{"compound": "HfTe", "space_group": "P4/nmm", "method": "rVV10", "B0 [GPa]": 51}
{"compound": "TiAgIn", "space_group": "P63/mmc", "method": "PET-OMAD-S (machine-learned potential)", "B0 [GPa]": 109}
{"compound": "Sn2AlNb5", "space_group": "I4/mcm", "method": "PET-OMat-S (machine-learned potential)", "B0 [GPa]": 149}
{"compound": "ZnCd2S2Te", "space_group": "Cm", "method": "PET-OMat-S (machine-learned potential)", "B0 [GPa]": 48}
{"compound": "Al2GaIn3AsSb5", "space_group": "P1", "method": "MACE-MPA-0 (machine-learned potential)", "B0 [GPa]": 46}
{"compound": "AlVO3", "space_group": "C2/m", "method": "SevenNet-0 (machine-learned potential)", "B0 [GPa]": 163}
{"compound": "NbK3O2S2", "space_group": "Fmm2", "method": "HSE06 hybrid DFT", "B0 [GPa]": 16}
{"compound": "Al2GaCa2", "space_group": "C2/m", "method": "PET-OMat-S (machine-learned potential)", "B0 [GPa]": 43}
{"compound": "Pb2Cd2S3Te", "space_group": "Cm", "method": "PET-MAD-S 1.6 (machine-learned potential)", "B0 [GPa]": 51}
{"compound": "BiCuSr", "space_group": "P4/nmm", "method": "DFT (PBEsol)", "B0 [GPa]": 44}
{"compound": "Sc6AlGaO", "space_group": "F-43m", "method": "DFT (PBEsol)", "B0 [GPa]": 85}
{"compound": "Ni2Zr3Sc2", "space_group": "C2/m", "method": "PET-OMat-S (machine-learned potential)", "B0 [GPa]": 86}
{"compound": "SnSi7GeC", "space_group": "Cm", "method": "MACE-MPA-0 (machine-learned potential)", "B0 [GPa]": 70}
{"compound": "Pd3V", "space_group": "Pm-3m", "observed": "Pd3V (I4/mmm): bulk modulus = 180.3 GPa (ultrasonic sound velocities at 10 MHz)", "method": "DFT (PBEsol)", "B0 [GPa]": 213}
{"compound": "In7Sn5", "space_group": "Pmm2", "method": "HSE06 hybrid DFT", "B0 [GPa]": 43}
{"compound": "SmCsS2", "space_group": "P6_3/mmc", "method": "SevenNet-l3i5 (machine-learned potential)", "B0 [GPa]": 38}
{"compound": "MgCd3Zn2Te4S2", "space_group": "Cm", "method": "PET-OMat-S (machine-learned potential)", "B0 [GPa]": 42}
{"compound": "inverse perovskite PbBa3O", "method": "r2SCAN meta-GGA", "B0 [GPa]": 39}
{"compound": "GaMg2Ge", "space_group": "P2_1/m", "method": "DFT (PBEsol)", "B0 [GPa]": 55}
{"compound": "ordered ScAs0.125P0.375Sb0.5", "space_group": "I4/mmm", "method": "DFT (PBEsol)", "B0 [GPa]": 84}
{"compound": "K2TlBr3", "space_group": "Immm", "method": "DFT (PBEsol)", "B0 [GPa]": 17}
{"compound": "PdZrSi", "space_group": "P-62m", "method": "PET-OMat-S (machine-learned potential)", "B0 [GPa]": 150}
{"compound": "Ca4N2ClI", "space_group": "R-3m", "method": "PET-OMAD-S (machine-learned potential)", "B0 [GPa]": 57}
{"compound": "Ni3Mn3PtFe", "space_group": "Pm", "method": "PET-OMat-S (machine-learned potential)", "B0 [GPa]": 130}
{"compound": "Rb6TeSF2", "space_group": "Fm-3m", "method": "HSE06 hybrid DFT", "B0 [GPa]": 19}
{"compound": "GaPdSc", "space_group": "P-62m", "method": "DFT (PBEsol)", "B0 [GPa]": 121}
{"compound": "AuPd4Sc", "space_group": "Cmmm", "method": "PET-OMAD-S (machine-learned potential)", "B0 [GPa]": 162}
{"compound": "Al5CuRh4", "space_group": "P4/mmm", "method": "DFT (PBEsol)", "B0 [GPa]": 193}
{"compound": "Zn2AlInN2O2", "space_group": "Pc", "method": "MACE-MPA-0 (machine-learned potential)", "B0 [GPa]": 127}
{"compound": "Fe2Ti4As3", "space_group": "Amm2", "method": "PET-OMat-S (machine-learned potential)", "B0 [GPa]": 142}
{"compound": "ordered EuMg0.5Zn0.5Al3", "space_group": "C222", "method": "HSE06 hybrid DFT", "B0 [GPa]": 54}
{"compound": "Be2Zn4TeSe5", "space_group": "Cm", "method": "r2SCAN meta-GGA", "B0 [GPa]": 65}